* tungsten rhenium selenide WReSe4 (space group P-6m2): PET-OMat-S (machine-learned potential) (remark: doubtful: it includes the strain energy of another functional's geometry) enthalpy of formation -0.3 eV/atom
* TiGeSi2O8 (space group P3m1): MACE-MPA-0 (machine-learned potential) wavenumber of the lowest-lying optical phonon at the Brillouin zone centre (negative if imaginary) -178.8 cm-1
* TaWCSi (space group C2/m), +1.2% biaxial strain in the (001) plane: PBEsol mean atomic volume 13 Å3/atom
* K2As4S7 (space group C2/c), lattice fixed to that of K2Sb4S7: r2SCAN effective mass of electrons 0.88 m₀
* TiO2 (space group P3121), -1.5% uniaxial strain along [0001]: PBE strain-induced change in total energy 0.644 meV atom⁻¹, uniaxial stress σ (positive in tension) -0.657 GPa
* CoZnO2 (space group P3m1): PW91 (remark: not the ground state) net spin moment 0.7 μ_B/atom
* In2YAlN4 (space group Cm): PBE wavenumber of the lowest-lying optical phonon at the Brillouin zone centre (negative if imaginary) 88.20 cm-1
* AlB5P6 (space group Amm2): optB88-vdW enthalpy of formation 0.1 eV/atom
* sodium vanadium molybdenum oxide Na2VMoO4 (space group C2/m): PBEsol (remark: doubtful) net spin moment 0.1 μ_B/atom
* hafnium selenide HfSe2 (space group Pa-3): HSE06 (remark: doubtful: the step to a band edge, which was taken from another method's bands, may not hold here) theoretical direct band gap 0.801 eV; vs observed: HfSe2 (1T, P-3m1): smallest direct gap 2.02 eV (reflectivity)
* In3GaN3As (space group Amm2): revPBE+D3(BJ) theoretical bandgap 0.0 eV
* Sr2AgCrO4 (space group P4/mmm): PET-OMat-S (machine-learned potential) (remark: not the ground state) wavenumber of the lowest-lying optical phonon at the Brillouin zone centre (negative if imaginary) 72.10 cm-1
* hafnium zirconium vanadium nitride HfZrVN3 (space group Imm2), +1% (001) biaxial strain: SevenNet-l3i5 (machine-learned potential) strain-induced change in total energy 2.739 meV atom⁻¹, half-trace of the in-plane stress tensor (compression negative) 3.940 GPa
* ordered W0.75Mo0.25Te2 (space group Pm), +2.25% uniaxial deformation along [001], cell otherwise fixed: PBE+D3(BJ) avg. NN distance rNN 2.747 Å, shortest Te–neighbor distance in the first coordination shell 2.712 Å, longest Te–X distance (X = first-shell neighbor) 2.821 Å
* hafnium oxide HfO2, 2D sheet: HSE06 theoretical direct band gap 6.783 eV
* Zr3GeSi2N8 (space group Pm): RPBE effective mass of electrons 0.46 m₀